Within r2SCAN, Mg2CuAlTe4 in I-42m is found to have a V/N of 30.5 Å³/atom. Cr6CSe2 in C2/m was studied in r2SCAN, where its V/N equals 12.4 Å³/atom. Within r2SCAN, CrCoAl in I4mm is found to have a V/N of 11.5 Å³/atom. the hafnium zirconium molybdenum nitride Hf2ZrMoN2 in Amm2 was studied in PBEsol, where its V/N equals 14.3 Å³/atom. Within PBEsol, Ag4PbGeSe2Te4 in Cm is found to have a V/N of 27.8 Å³/atom. intermetallic NbW7 in P4/mmm (under 8 GPa pressure) was studied in HSE06, where its V/N equals 15.6 Å³/atom. Within PET-MAD-S 1.6 (machine-learned potential), the calcium tin oxide Ca2SnO4 in Pbam ((001) biaxial strain, ε = +1.5%) is found to have a V/N of 13.3 Å³/atom. Measurements on unstrained Ca2SnO4 (Pbam) find a volume of 13.02 Å³/atom (diffraction). Within PBEsol, delta′-NbN in P63/mmc (+1.5% uniaxial strain along [11-20]) is found to have a V/N of 10.5 Å³/atom. When unstrained NbN (P63/mmc) is measured, the volume is 10.55 Å³/atom (diffraction). the calcium lithium phosphide CaLi4P2 in Cmmm was studied in rev-vdW-DF2, where its V/N equals 17.8 Å³/atom. Within PBEsol, the indium gold antimonide InAu2Sb in P4/mmm is found to have a V/N of 22.4 Å³/atom. Within r2SCAN, Ga5N2PSb2 in R3m (under 5 GPa pressure) is found to have a V/N of 18.5 Å³/atom. Within r2SCAN, the manganese titanium fluoride MnTiF6 in Fm-3m is found to have a V/N of 15.6 Å³/atom. Pb3SnSe3Te in Amm2 ((001) biaxial strain, ε = -2%) was studied in GFN1-xTB (tight binding), where its V/N equals 25.3 Å³/atom. Within SevenNet-0 (machine-learned potential), MgZn7S5Se3 in P3m1 is found to have a V/N of 21.8 Å³/atom. VSSe in Cm (treated as non-magnetic) was studied in r²SCAN+D3(BJ), where its V/N equals 18.3 Å³/atom. Within r²SCAN+rVV10, the hafnium chromium nitride HfCrN in P4/nmm (+2% axial strain in the [001] direction) is found to have a V/N of 11.9 Å³/atom. Within rev-vdW-DF2, RuO4 in C2/c is found to have a V/N of 15.3 Å³/atom. Within r2SCAN, the hafnium titanium selenide HfTi3Se8 in C2/m ((001) biaxial strain, ε = -0.75%) is found to have a V/N of 22.5 Å³/atom. K2HgSiSe4 in I-42m was studied in PBEsol, where its V/N equals 26.7 Å³/atom. intermetallic YAgCuSn in F-43m was studied in rSCAN, where its V/N equals 19.6 Å³/atom. Within PBEsol, scheelite SrWO4 in I41/a is found to have a V/N of 14.5 Å³/atom. Within PBEsol, D019 Ni3In (-2.4% axial strain in the [0001] direction) is found to have a V/N of 12.4 Å³/atom. Within HSE06, NiPdAuZn3 in I4/mmm is found to have a V/N of 13.9 Å³/atom. Ni2AgPb in I4/mmm was studied in MACE-MPA-0 (machine-learned potential), where its V/N equals 15.7 Å³/atom.